First-principles data

| compound | symmetry | case | functional | atomic volume [A^3/atom] | experiment |
|---|---|---|---|---|---|
| TaNbWRu | P4mm | - | SevenNet-0 (machine-learned potential) | 17.0 | - |
| Bi$_{2}$O$_{2}$Se | I4/mmm | - | PET-MAD-S 1.6 (machine-learned potential) | 18.6 | volume = 18.49 Å³/atom (diffraction) |
| Sc$_{4}$SbTe$_{4}$ | C2/m | ε_[001] = -3%, uniaxial | r²SCAN+D3(BJ)-ATM | 27.1 | - |
| Pt2CuZn | I4/mmm | - | r²SCAN | 13.8 | - |
| LaBr$_{2}$Cl | Cmcm | - | PBEsol | 30.4 | - |
| TiMoGe$_{2}$Si$_{2}$ | Amm2 | ε_[001] = -2%, uniaxial | HSE06 | 14.2 | - |
| Ag$_{4}$AuSn | C2 | - | HSE06 | 18.5 | - |
| YNi$_{2}$SiP | Fmm2 | - | r²SCAN | 14.3 | - |
| Cd$_{5}$HgSe$_{4}$Te$_{2}$ | P3m1 | ε_[11$\bar{2}$0] = +1.5%, uniaxial | PBEsol | 30.3 | - |
| Ti$_{2}$ZnSb$_{3}$ | P$\bar{4}$m2 | - | PBEsol | 19.6 | - |
| BaAg2SnS3Se | P1 | - | SOGGA | 24.5 | - |
| PbSn$_{5}$Se$_{6}$ | C2/m | - | HSE06 | 27.4 | - |
| rock-salt ScSe | - | - | r²SCAN | 20.3 | volume = 20.09 Å³/atom (diffraction) |
| BaAsF | Cmcm | -1% isotropic strain within the (001) plane | r²SCAN+SOC | 23.6 | - |
| In$_{4}$BAs$_{2}$PSb$_{2}$ | Cm | - | HSEsol | 25.9 | - |
| SiBiTe$_{3}$ | R$\bar{3}$ | - | r²SCAN+D3(BJ) | 33.6 | - |
| Ba2CuZnGe2 | P-6m2 | - | PET-OMAD-S (machine-learned potential) | 26.0 | - |
| Mg2Pd3Si | R-3m | - | r²SCAN | 16.0 | - |
| CeCoSi3 | Fmm2 | - | HSE06 | 15.5 | - |
| Zr$_{3}$IrRhNiAl$_{3}$ | P$\bar{6}$ | - | WC | 16.5 | - |
| Ta$_{3}$SnPb$_{2}$Se$_{6}$ | P$\bar{6}$2m | - | r²SCAN | 24.4 | - |
| FeMn3Al2 | P4/mmm | - | MACE-MPA-0 (machine-learned potential) | 12.3 | - |
| AuTaO$_{3}$ | R$\bar{3}$c | - | SevenNet-l3i5+D3(BJ) (machine-learned potential) | 12.3 | - |
| ordered Sc$_{0.5}$In$_{0.25}$Al$_{0.25}$N | R$\bar{3}$m | - | LDA | 10.6 | - |
| KAgTe | P4/nmm | - | TPSSh | 30.9 | - |
| LuBi$_{2}$O$_{4}$Cl | P4/mmm | - | HSE06 | 16.4 | volume = 16.18 Å³/atom (diffraction) |
| Rb$_{2}$LiYF$_{6}$ | Fm$\bar{3}$m | - | LDA | 14.3 | - |
| InGa4AlSb6 | P3m1 | -4.5% uniaxial strain along [11-20] | HSE06 | 29.2 | - |
| BaSr$_{2}$Hf$_{3}$O$_{9}$ | P4/mmm | - | r²SCAN | 14.2 | - |
| Ti$_{6}$PtAs$_{2}$ | P$\bar{6}$2m | - | PBEsol | 15.9 | - |
| ordered Mg$_{0.2}$Hg$_{0.2}$Zn$_{0.6}$S | R3m | - | PBEsol | 21.0 | - |
| ScAgZnAl | F$\bar{4}$3m | +2% isotropic strain within the (001) plane | LDA | 16.2 | - |